DFT-HSE06 predicts that RbKGe2Cl6 [Pm] has a calculated bandgap of 4.55 eV.
DFT-HSE06 predicts that HgIF [P-6m2, #187] has a calculated bandgap of 0.00 eV.
HSEsol gives CsGaSe2 [I-4m2, #119] a calculated bandgap of 2.03 eV.
DD-r2SCANH with spin-orbit coupling gives wurtzite MgSe [P63mc] a calculated bandgap of 4.56 eV. As measured, MgSe (zinc blende, F-43m) has a band gap of 4.05 eV (300 K).
DFT-HSE06 predicts that NZP-type sodium zirconium arsenate has a calculated bandgap of 5.98 eV.
DFT-PBE predicts that Cu2Ta3S6 [Cm, #8] has a calculated bandgap of 0.00 eV.
DFT-r2SCAN predicts that Co3ZnAl2 [P-3m1, #164] has a calculated bandgap of 0.00 eV.
r2SCAN+rVV10 predicts that Mn4P2S [R-3m, #166] has a calculated bandgap of 0.31 eV.
DFT-r2SCAN predicts that layered perovskite Ba2Gd2Co4O11 [Pmmm, #47] has a calculated bandgap of 0.00 eV.
DFT-HSE06 predicts that CsLiF2 [Fd-3m, #227] has a calculated bandgap of 7.97 eV.
DFT-HSE06 predicts that Al(SO4)F [Pnma, #62] has a calculated bandgap of 8.46 eV.
DFT-HSE06 gives Ba3SnSe3Cl2 [P63/mcm] a calculated bandgap of 1.98 eV.
DFT-HSE06 gives TcOF2 [Cc, #9] a calculated bandgap of 2.32 eV.
DFT-r2SCAN gives LiHfOs2H6 [Fm-3m, #225] a calculated bandgap of 0.00 eV.
HSEsol predicts that Zn2P2Se6 [R-3] has a calculated bandgap of 2.22 eV.
DFT-r2SCAN gives TcCoB2 [Pnma, #62] a calculated bandgap of 0.00 eV.
r2SCAN+rVV10 gives FrRa2SbBr2 [P-3m1, #164] a calculated bandgap of 1.04 eV.
DFT-HSE06 gives Rb3Mg2Cl4F7 [I4/mmm, #139] a calculated bandgap of 4.24 eV.
DFT-HSE06 predicts that Bi2AlSe2BrCl4 [P-1] has a calculated bandgap of 1.83 eV.
DFT-HSE06 gives Rb5KO3 [Amm2, #38] a calculated bandgap of 3.03 eV.
DFT-HSE06 predicts that CsIO2F4 [P-1, #2] has a calculated bandgap of 4.77 eV.
DFT-PBE gives monoclinic yttrium oxyhydroxide a calculated bandgap of 4.16 eV.
r2SCAN+rVV10 predicts that Hg3O2Cl2 [P-1, #2] has a calculated bandgap of 1.91 eV.
HSE06+D3 gives Rb2RuSF4 [P4/mmm, #123] a calculated bandgap of 0.00 eV.
DFT-HSE06 predicts that LiZrIrSn [F-43m, #216] has a calculated bandgap of 2.18 eV.
r2SCAN+U+rVV10 gives LuMnFeO4 [R3m, #160] a calculated bandgap of 1.35 eV.
DFT-HSE06 predicts that LiGaSi [F-43m] has a calculated bandgap of 0.55 eV.
rev-vdW-DF2 gives GST [P3m1, #156] a calculated bandgap of 0.22 eV. Measurements on Ge2Sb2Te5 (hexagonal) find an optical gap of 0.5 eV (degenerate p-type, Burstein-Moss shifted).
DFT-HSE06 predicts that scheelite-type lead tungstate [I41/a, #88] has a calculated bandgap of 4.31 eV. Measurements on it find an optical gap of 4.3 eV (exciton peak from polarized reflectivity).
DFT-r2SCAN gives Gd4Zr3O12 [P-1, #2] a calculated bandgap of 4.46 eV.
DFT-PBE gives LiIn2AlS5 [P21, #4] a calculated bandgap of 2.07 eV.
DD-r2SCANH with spin-orbit coupling gives chalcopyrite copper gallium sulfide a calculated bandgap of 2.29 eV. Measurements on it find a band gap of 2.5 eV (77 K, direct, A transition, E parallel c, wavelength derivative reflectivity).